* rhombohedral Hg5S3Te2 (R3m): hybrid DFT (HSE06) calculated electronic band gap 0.00 eV
* Nb2VAu (Ama2): PBEsol+DMFT calculated electronic band gap 0.00 eV
* rhombohedral CoNiGeSi3 (R3m), -0.8% uniaxial strain along [0001]: DFT (LDA) calculated electronic band gap 0.00 eV
* monoclinic Ca3Al2As4 (C2/c): hybrid DFT (HSE06) calculated electronic band gap 1.72 eV
* Li2PbGeSe4 (I-42m): hybrid DFT (HSE06) calculated electronic band gap 2.35 eV
* ScCuS2 (R3m): DFT (r2SCAN) calculated electronic band gap 0.82 eV; vs measured: ScCuS2 (P3m1): band gap 1.8 eV (optical absorption)
* HoCo3B2 (P6/mmm), +3% uniaxial strain along [11-20]: PBEsol+DMFT (remark: 4f levels left out) calculated electronic band gap 0.00 eV
* Rb2LiIrBr6 (P-3m1): hybrid DFT (HSE06) calculated electronic band gap 3.03 eV
* cubic ScTiAl4 (F-43m), on the lattice of ScHfAl4: DFT (LDA) calculated electronic band gap 0.00 eV
* rhombohedral In7AlAs8 (R3m): PBE0-1/3 calculated electronic band gap 1.62 eV
* cubic KTaO3 (Pm-3m): r2SCAN50 calculated electronic band gap 6.73 eV; vs measured: band gap 3.5 eV (powder, diffuse reflectance)
* tetragonal K2Cs2SSe (P4mm): DFT (PBEsol) calculated electronic band gap 1.83 eV
* BN (F-43m), +1.5% shear strain between [110] and [001]: DFT (LDA) calculated electronic band gap 4.34 eV; vs measured: unstrained BN (cubic, F-43m): band gap 6.36 eV
* L11 PtCu (R-3m), +4.5% biaxial strain in the (11-20) plane, other dimensions held: DFT (LDA) calculated electronic band gap 0.00 eV
* monoclinic CaV2O6 (C2/m): hybrid DFT (HSE06) calculated electronic band gap 4.46 eV
* tetragonal Ca3SnSe4 (P4/mmm): rVV10 calculated electronic band gap 0.46 eV